Simulation summary

ScLuO3 in P3m1
functional: MS2
theoretical bandgap: 4.0 eV

InAlN2 in #166, (0001) biaxial strain, ε = +1%
functional: GW (G0W0@PBE)
theoretical bandgap: 2.7 eV
measured: Al0.5In0.5N (alloy, wurtzite, P63mc): optical gap = 2.56 eV (film, sputtered on sapphire, degenerate n-type 10^20-10^21 cm-3, Burstein-Moss shifted)

SnSi7C8 in Cm, at 6 GPa
functional: mBJ
theoretical bandgap: 2.3 eV

SnSSe in #156, P3m1 atomic arrangement with 20% mixed pairs
functional: HSE06@PBE
theoretical bandgap: 1.3 eV
measured: SnSSe (alloy, P-3m1): band gap = 1.59 eV (nanostructure, diffuse reflectance)

Pb4Zn4S7Se in #8
functional: GGA-PBEsol
theoretical bandgap: 1.7 eV

SiO2 in P6422, -0.8% biaxial strain in the (0001) plane
functional: GGA-PBE
theoretical bandgap: 5.9 eV
measured: unstrained SiO2 (phase not stated): band gap = 9.0 eV (indirect)

Al5SbAs4 in #160
functional: GGA-PBEsol
theoretical bandgap: 0.5 eV

Ni8Ge3Si in #25
functional: r²SCAN
theoretical bandgap: 0.0 eV

SnSi3O8 in #5
functional: PBE0@PBE
theoretical bandgap: 6.2 eV

PbSnO3 in #221, cell parameters taken from PbTiO3
functional: GW (G0W0@PBE)
theoretical bandgap: 4.0 eV
measured: unstrained PbSnO3 (Fd-3m): band gap = 2.8 eV (powder, UV-vis diffuse reflectance)

InSb, under uniaxial strain of -0.5% in the [111] direction
functional: HSE
remark: doubtful: the gap is so narrow that the bands may be crossed or inverted
theoretical bandgap: 0.1 eV
measured: unstrained InSb (sphalerite, F-43m): band gap = 0.17 eV (300 K, direct)

Zn3SiO5 in #129, (001) biaxial strain, ε = -1%
functional: mBJ
theoretical bandgap: 3.7 eV